First-principles data

Q: What does HSE06@PBE give for LiBO2 (I-42d, #122) (-0.5% [001] uniaxial strain)?
A: The theoretical band gap is 9.22 eV.
Experiment gives unstrained LiBO2 (P21/c) an optical gap of 7.56 eV (vacuum-UV transmission cutoff).

Q: What does MS2 give for cubic SrTiO3 (Pm-3m, #221)?
A: The theoretical band gap is 2.29 eV.
As measured, SrTiO3 (Pm-3m) has a band gap of 3.2 eV (298 K).